TiCoNiSi<sub>6</sub> (P3m1), neutral point defect Vac<sub>Si</sub> (next to 3 Co, 1 Ni and 6 Si), calculated in a cell of 36 atoms by r²SCAN -> density of states N(E) averaged over approximately E<sub>F</sub> ± 0.4 eV 0.322 states/eV per atom
Ge2SiC (Pmm2), P substituting for C, 12.5% P by r²SCAN (remark: doubtful: the cells may differ in a second way, such as a distortion that only some of them made, so their differences needn't come from the stated change) -> density of states N(E) averaged over approximately E<sub>F</sub> ± 0.4 eV 0.115 states/eV per atom
CsBi<sub>2</sub> (Fd-3m), point defect Sb<sub>Bi</sub>, with 6.25% antimony by GGA-PBEsol (remark: doubtful: differences from other cells or methods may come from unequal k-meshes, smearings or other settings) -> density of states N(E) averaged over approximately E<sub>F</sub> ± 0.4 eV 0.344 states/eV per atom
NbVO<sub>4</sub> (I4<sub>1</sub>md) by GGA-PBEsol -> density of states N(E) averaged over approximately E<sub>F</sub> ± 0.4 eV 0.407 states/eV per atom, DOS spin polarization near E<sub>F</sub> 75.54 %, VRH shear modulus G 104.2 GPa, modulus of elasticity (Hill average) 271.3 GPa, elastic tensor component C<sub>11</sub> 481.7 GPa, elastic tensor component C<sub>12</sub> 41.93 GPa
V<sub>4</sub>Zn<sub>5</sub> (I4/mmm) by r²SCAN (remark: doubtful: the average over energy may be far from the value at the Fermi level itself, and can even change the other way) -> density of states N(E) averaged over approximately E<sub>F</sub> ± 0.4 eV 0.587 states/eV per atom
Si<sub>3</sub>C (Imm2), point defect B<sub>Si</sub> (site 1 of 3), with 1.85% boron by GFN1-xTB (tight binding) -> density of states N(E) averaged over approximately E<sub>F</sub> ± 0.4 eV 0.139 states/eV per atom
InGa<sub>3</sub>Al<sub>2</sub>As<sub>2</sub>N<sub>4</sub> (Cm) by GGA-PBE -> density of states N(E) averaged over approximately E<sub>F</sub> ± 0.4 eV 0.125 states/eV per atom, enthalpy of mixing ΔH<sub>mix</sub> from the Cm end members InGa<sub>3</sub>Al<sub>2</sub>N<sub>6</sub> and InGa<sub>3</sub>Al<sub>2</sub>As<sub>6</sub> 238.1 meV per atom
fct PtFe by rSCAN (remark: not the ground state) -> density of states N(E) averaged over approximately E<sub>F</sub> ± 0.4 eV 0.637 states/eV per atom, largest local spin magnetic moment μ<sub>spin</sub> 3.251 μB [experiment: ordered moment 2.8 μB (for Fe, by neutron diffraction, on a bulk sample)]
SnSi5C4Ge2 (P3m1), Al substituting for Si (site 4 of 5), 1 in 15 by GGA-PBEsol -> density of states N(E) averaged over approximately E<sub>F</sub> ± 0.4 eV 0.133 states/eV per atom
Cr2Te3 (R-3), neutral Cr vacancy (7-fold site), 30-atom cell by DFT-LDA -> density of states N(E) averaged over approximately E<sub>F</sub> ± 0.4 eV 0.579 states/eV per atom, DOS spin polarization near E<sub>F</sub> -2.71 %, total spin magnetic moment of the cell 1.149 μB, largest local spin magnetic moment μ<sub>spin</sub> 2.515 μB
Al₁₂NbTiW₂ (Fmmm) by DFT-LDA -> density of states N(E) averaged over approximately E<sub>F</sub> ± 0.4 eV 0.328 states/eV per atom
CaNiZnP<sub>2</sub> (I-4m2), neutral point defect H<sub>i</sub>, calculated in a cell of 25 atoms by r²SCAN -> density of states N(E) averaged over approximately E<sub>F</sub> ± 0.4 eV 0.407 states/eV per atom
LiAuCu (Imma) by AM05 -> density of states N(E) averaged over approximately E<sub>F</sub> ± 0.4 eV 0.288 states/eV per atom
Sr<sub>5</sub>Si<sub>3</sub> (Fmmm), neutral point defect Vac<sub>Sr</sub> (4-fold site), calculated in a cell of 32 atoms by GGA-PBE -> density of states N(E) averaged over approximately E<sub>F</sub> ± 0.4 eV 0.594 states/eV per atom
vacancy-ordered double perovskite Rb2WCl6 (Fm-3m) by GGA-PBEsol (remark: doubtful: the average over energy may be far from the value at the Fermi level itself, and can even change the other way) -> density of states N(E) averaged over approximately E<sub>F</sub> ± 0.4 eV 0.753 states/eV per atom
Cu<sub>8</sub>SbAs<sub>3</sub> (Amm2), point defect Sn<sub>As</sub> (site 1 of 2), 1 in every 6 substituted by r²SCAN -> density of states N(E) averaged over approximately E<sub>F</sub> ± 0.4 eV 0.306 states/eV per atom
InGaSe2 (P4/mmm), Sb substituting for Se (next to 2 Ga and 4 In), 1 in 16 by DFT-LDA -> density of states N(E) averaged over approximately E<sub>F</sub> ± 0.4 eV 0.368 states/eV per atom
W<sub>3</sub>GeSi<sub>5</sub> (Fmm2) by GGA-PBEsol -> density of states N(E) averaged over approximately E<sub>F</sub> ± 0.4 eV 0.149 states/eV per atom
NbW3Se8 (Pm) by r2SCAN+D3(BJ) -> density of states N(E) averaged over approximately E<sub>F</sub> ± 0.4 eV 0.340 states/eV per atom
Mg4Cu3AuSn4 (P-43m) by GGA-PBE -> density of states N(E) averaged over approximately E<sub>F</sub> ± 0.4 eV 0.350 states/eV per atom
ScAl2As3 (P-6m2) by optB88-vdW -> density of states N(E) averaged over approximately E<sub>F</sub> ± 0.4 eV 0.283 states/eV per atom
Co3Ni5Ge5Si3 (Pm) by r²SCAN -> density of states N(E) averaged over approximately E<sub>F</sub> ± 0.4 eV 0.313 states/eV per atom
Zr<sub>2</sub>CS MAX phase, neutral point defect Vac<sub>S</sub>, calculated in a cell of 32 atoms by optB88-vdW (remark: doubtful) -> density of states N(E) averaged over approximately E<sub>F</sub> ± 0.4 eV 0.277 states/eV per atom
HfTaSe3Te (Pm), Cl substituting for Se (site 4 of 6), 1 in 12 by r2SCAN+D3(BJ) -> density of states N(E) averaged over approximately E<sub>F</sub> ± 0.4 eV 0.434 states/eV per atom
HfZrCoNi<sub>3</sub>Si<sub>4</sub> (P2) by GGA-PBEsol -> density of states N(E) averaged over approximately E<sub>F</sub> ± 0.4 eV 0.586 states/eV per atom, DOS spin polarization near E<sub>F</sub> -0.25 %, largest local spin magnetic moment μ<sub>spin</sub> 0.508 μB, enthalpy of mixing ΔH<sub>mix</sub> from the C222 end members Hf<sub>2</sub>CoNi<sub>3</sub>Si<sub>4</sub> and Zr<sub>2</sub>CoNi<sub>3</sub>Si<sub>4</sub> 0.207 meV per atom
TaMoN<sub>2</sub> (P-3m1), point defect Sn<sub>Mo</sub> (site 1 of 2), 1 in every 8 substituted by vdW-DF-cx -> density of states N(E) averaged over approximately E<sub>F</sub> ± 0.4 eV 0.408 states/eV per atom
Mo₃ReS₈ (Pmm2, #25), Cl substituting for S (site 4 of 4), x_Cl = 12.5% by r²SCAN (remark: doubtful: the average over energy may be far from the value at the Fermi level itself, and can even change the other way) -> density of states N(E) averaged over approximately E<sub>F</sub> ± 0.4 eV 0.421 states/eV per atom
ThTc<sub>2</sub>Si<sub>2</sub> (I4/mmm), neutral point defect Vac<sub>Tc</sub>, biaxial ε<sub>∥</sub> = +1.6%, (001) plane in the ordered lattice's basis, cell size 25 atoms by GGA-PBEsol -> density of states N(E) averaged over approximately E<sub>F</sub> ± 0.4 eV 0.846 states/eV per atom
Lu<sub>2</sub>Pd<sub>2</sub>In (P4/mbm), point defect Cu<sub>Pd</sub>, with 25% copper by BLYP -> density of states N(E) averaged over approximately E<sub>F</sub> ± 0.4 eV 0.588 states/eV per atom
Zr<sub>3</sub>Ti<sub>4</sub>N<sub>7</sub> (Immm) by GGA-PBE -> density of states N(E) averaged over approximately E<sub>F</sub> ± 0.4 eV 0.399 states/eV per atom
KBi2 (Fd-3m) by GGA-PBEsol (remark: doubtful: the k-mesh, or the interpolation on it, may be too coarse) -> density of states N(E) averaged over approximately E<sub>F</sub> ± 0.4 eV 0.280 states/eV per atom
TiMoSe<sub>4</sub> (P-6m2) by rev-vdW-DF2 -> density of states N(E) averaged over approximately E<sub>F</sub> ± 0.4 eV 0.322 states/eV per atom